Computed values

When C substituting for N (site 2 of 6) in Ga2AlN3 (P3m1) (16.7% C) is calculated with r²SCAN (remark: doubtful), the total spin moment per cell is 0.235 μB and the maximum site-projected spin moment is 0.115 μB.

We ran r²SCAN on the neutral As_{Nb} defect in CoNb4As (P4/mcc, No. 124) (calculated in a cell of 24 atoms) and found that its average DOS within approximately ±0.4 eV of the Fermi level is 0.737 states/eV per atom.

We ran HSE on the GaIrSc (001) surface (Pnma, No. 62) (15.0 Å thick) and found that its calculated bandgap is 0.00 eV.

We ran GGA-PBEsol on FeSr2O3 (Immm, No. 71) and found that its total magnetic moment per atom is 0.42 Bohr magnetons per atom.

We ran PET-OMat-S (machine-learned potential) on the neutral N_{i} defect in Mo2W3Nb3 (Immm, No. 71) (32 atoms per supercell, pure elements as reference) and found that its formation energy E_f is -0.14 eV.

We ran HSE on the Pb_{P} defect in Ru2As3P (Pm, No. 6) (substitution level 1/4) (remark: doubtful) and found that its calculated largest spacing between adjacent energy levels near the Fermi level is 0.372 eV.

We ran PET-MAD-S 1.6 (machine-learned potential) on Cu2Nb3 (I4/mmm, No. 139) and found that its c44 is 46.02 GPa, its Poisson's ratio νH in the Hill approximation is 0.366, its speed of sound (longitudinal, polycrystalline) is 4.890 km/s, its isotropic aggregate VS is 2.247 km/s and its ΘD (elastic) is 301.2 K.

When the Ca2Sr3Ba4 (100) surface (C2/m, No. 12) (9.0 Å thick) is calculated with r2SCAN+SOC, the E_vac − EF is 2.23 eV.

When L12 Fe3Ge is calculated with DFT-LDA, the average DOS within approximately ±0.4 eV of the Fermi level is 1.117 states/eV per atom, the spin polarisation near the Fermi level is -56.21 % and the maximum site-projected spin moment is 2.098 μB. In experiments on it, the ordered moment is 2.2 μB (for Fe, magnetization and Mossbauer spectroscopy).

When the AuKCl2 (100) surface (C2/m, No. 12) (12.2 Å thick) is calculated with DFT-LDA, the conduction band minimum below the vacuum level is 3.11 eV.

When the pyroxene-type GaBiO3 (001) surface (19.8 Å thick) is calculated with vdW-DF, the ionization potential (IP) is 4.78 eV.

When PtSe2Br2 (C2/m, No. 12) is calculated with r2SCAN+D3(BJ) (remark: doubtful), the average electron effective mass is 1.21 m0.

We ran DFT-LDA on In5CoLa (P4/mmm, No. 123) and found that its average DOS within approximately ±0.4 eV of the Fermi level is 0.471 states/eV per atom.

We ran r²SCAN on Bi substituting for As (site 3 of 4) in InGa5N2As4 (Pm) (1 in 8) and found that its cell length a is 6.707 Å, its length of lattice vector b is 3.781 Å, its unit-cell parameter c is 9.404 Å, its average distance from the dopant site to its 4 nearest neighbors is 2.642 Å and its ΔV/V (per-atom volumes) is 3.147 %.

We ran v2-sregTM on the Pd8SbP2 (100) surface (C2/m, No. 12) (10.6 Å thick) (remark: doubtful) and found that its average DOS within approximately ±0.2 eV of the Fermi level is 0.397 states/eV per atom.

We ran r²SCAN on the neutral V_{Al} defect (site 3 of 3) in Al9YCa2 (R-3m, No. 166) (48 atoms per supercell, pure elements as reference) (remark: doubtful) and found that its formation energy E_f is 1.07 eV.

When a neutral Ru vacancy (site 1 of 3) in Ti3Ta2NbRu6 (I4mm) (24-atom cell, from the pure elements) is calculated with GGA-PBEsol, the formation energy E_f is 1.79 eV.

When the Sb_{Te} defect in HgCdMg2Te4 (I-4, No. 82) (substitution level 1/16) is calculated with DFT-LDA (remark: doubtful: the moment doesn't fit the electron count, so bands are partly filled on this k-mesh), the calculated largest spacing between adjacent energy levels near the Fermi level is 0.722 eV and the calculated HOMO-LUMO gap is 0.000 eV.

When a (001)-oriented film of HfIn2O5 (around 11 Å in thickness, indices relative to the ordered structure's axes, outermost In exchanged for Ga) is calculated with TASK, the conduction band minimum below the vacuum level is 3.14 eV.

We ran GGA-PBEsol on Ru2Ir9Co (P4/mmm) and found that its cell length a is 3.792 Å and its unit-cell parameter c is 11.38 Å.

When the Cu3Co2Ti3 (10-10) surface (P-62m, No. 189) (16.8 Å thick) is calculated with r²SCAN, the average nearest-neighbor distance is 2.435 Å, the film thickness t from the outermost nuclear positions is 15.41 Å and the minimum interatomic distance is 2.310 Å.

We ran r2SCAN+rVV10 on Co substituting for Al in AgCd2AlTe4 (I-42m) (1 in 4) and found that its calculated largest spacing between adjacent energy levels near the Fermi level is 0.844 eV and its calculated HOMO-LUMO gap is 0.000 eV.

We ran r2SCAN+rVV10 on the (101) surface of Zr4NiBi2 (I4/mcm) (9.2 Å film) and found that its average DOS within approximately ±0.2 eV of the Fermi level is 0.912 states/eV per atom.

We ran r²SCAN on the InMo3S3 (0001) surface (P6_3/m, No. 176) (4.4 Å thick) and found that its average nearest-neighbor distance is 2.468 Å, its film thickness t from the outermost nuclear positions is 2.288 Å and its minimum interatomic distance is 2.411 Å.